Calculated properties

At the HSE06+D3(BJ) level, WSSe (P-3m1) (-2.4% biaxial strain in the (0001) plane, other dimensions held) shows a computed bandgap energy of 1.4 eV. Measurements on WSSe (P3m1) find an optical gap of 1.84 eV (film, 1 layer, photoluminescence band centre).
According to evGW0@r²SCAN, ordered Sn0.125Si0.875 (Pmm2) has a computed bandgap energy of 0.9 eV.
At the HSE level, CuCNS (P63mc) (+1% biaxial strain in the (10-10) plane, other dimensions held) shows a computed bandgap energy of 3.3 eV. As measured, unstrained CuCNS (P63mc) has a band gap of 3.6 eV.
At the GGA-PBEsol level, Fr2PdPtH4 (Amm2) shows a computed bandgap energy of 0.0 eV.
According to HSE, magnesium orthostannate (Imma) has a computed bandgap energy of 3.3 eV.
At the LAK level, ZrCuGe (P6_3/mmc) shows a computed bandgap energy of 0.0 eV.
At the AM05 level, Ga3NP2 (Imm2) shows a computed bandgap energy of 0.3 eV.
At the r²SCAN level, cadmium telluride (C2) shows a computed bandgap energy of 0.6 eV. When CdTe (F-43m) is measured, the band gap is 1.49 eV (300 K).
At the HSE level, CsRbCaBr4 (I4mm) (on the lattice of CsRbCaCl4) shows a computed bandgap energy of 5.8 eV.
At the HSE level, KCuSe (P6_3/mmc) shows a computed bandgap energy of 1.3 eV.
At the DFT-LDA level, lutetium fluoride (Pm-3m) (started as R-3c) shows a computed bandgap energy of 5.9 eV.
According to r²SCAN+D3(BJ), CaCdAl8O14 (C2) (+0.75% uniaxial strain along [010]) has a computed bandgap energy of 4.0 eV.
At the HSE level, Ba2AgP (R-3m) shows a computed bandgap energy of 1.2 eV.
At the r²SCAN level, Zr2Co2Zn (C2/m) shows a computed bandgap energy of 0.0 eV.
According to r²SCAN+SOC, Ba4H4At3Br (I4mm) has a computed bandgap energy of 2.9 eV.
At the MS0 level, bismuth stannate (C2/m) (at 12 GPa) shows a computed bandgap energy of 1.9 eV. Experimentally, Bi2Sn2O7 (phase not stated) at ambient pressure has an optical gap of 2.75 eV (Tauc plot, hydrothermal powder, UV-vis diffuse reflectance).